According to r²SCAN, La2MgNi2 (space group P4/mbm) has a volume per atom of 23 Å³/atom. According to r2SCAN+rVV10, hexagonal CaZn$_5$ (space group P6/mmm) has a volume per atom of 17 Å³/atom. At the r²SCAN level, orthorhombic InO(OH) (space group Pmn2$_1$) shows a volume per atom of 10 Å³/atom. Measurements on InO(OH) (Pmn21) find a volume of 9.80 Å³/atom (diffraction). According to r2SCAN+rVV10, tetragonal Sr$_3$Ti$_2$O$_6$ (space group I4/mmm) has a volume per atom of 14 Å³/atom. According to r2SCAN+rVV10, Ag3InF7 (space group Cm) has a volume per atom of 14 Å³/atom. According to r2SCAN+rVV10, tetragonal LuB$_4$ (space group P4/mbm) has a volume per atom of 10 Å³/atom. According to r2SCANh, Rh2Ge (space group Pnma) has a volume per atom of 14 Å³/atom. In the lab, it shows a volume of 13.73 Å³/atom (diffraction). At the r²SCAN level, trigonal Ba$_{24}$Pt$_3$HfTi$_{20}$O$_{72}$ (space group P3m1) shows a volume per atom of 13 Å³/atom. At the r2SCAN+rVV10 level, hexagonal CdS shows a volume per atom of 25 Å³/atom. Experimentally, it has a volume of 25.12 Å³/atom (diffraction). At the r²SCAN level, tetragonal Tm$_5$Rh$_4$Ge$_{10}$ (space group P4/mbm) shows a volume per atom of 19 Å³/atom. At the r²SCAN level, cubic BaSrZnTeO$_6$ (space group F-43m) shows a volume per atom of 13 Å³/atom. At the r²SCAN level, trigonal Co$_2$Ir (space group P-3m1) shows a volume per atom of 12 Å³/atom. At the HSE level, Ga4SnSb2Se (space group I-42m) shows a volume per atom of 28 Å³/atom. According to r2SCAN+U+rVV10, orthorhombic LiMo$_2$O$_4$ (space group Imma) has a volume per atom of 12 Å³/atom. At the r²SCAN level, monoclinic ZnBe$_2$Se$_3$ (space group Cc) shows a volume per atom of 19 Å³/atom. According to r2SCANh, triclinic Mg$_{14}$FeSnSi$_8$O$_{32}$ (space group P-1) has a volume per atom of 11 Å³/atom. According to r²SCAN, tetragonal Zr$_2$Rh (space group I4/mmm) has a volume per atom of 19 Å³/atom. According to r²SCAN, ScAgZn4 (space group F-43m) has a volume per atom of 16 Å³/atom. At the r2SCANh level, Ca23ZnTi4O32 (space group Cmmm) shows a volume per atom of 14 Å³/atom. According to r²SCAN, orthorhombic HfTa$_3$B$_4$ (space group Pmm2) has a volume per atom of 12 Å³/atom. According to r2SCAN+rVV10, CuAl2-type Zr$_2$Ni has a volume per atom of 18 Å³/atom. In experiments on it, the volume is 18.32 Å³/atom (diffraction). According to HSE, trigonal Zn$_4$Ta$_2$O$_9$ (space group P-3c1) has a volume per atom of 11 Å³/atom. According to r2SCAN+rVV10, orthorhombic SrCaGe (space group Pnma) has a volume per atom of 30 Å³/atom. As measured, it has a volume of 30.77 Å³/atom (diffraction). According to r²SCAN, tetragonal AgInSiSe$_4$ (space group I-4) has a volume per atom of 26 Å³/atom.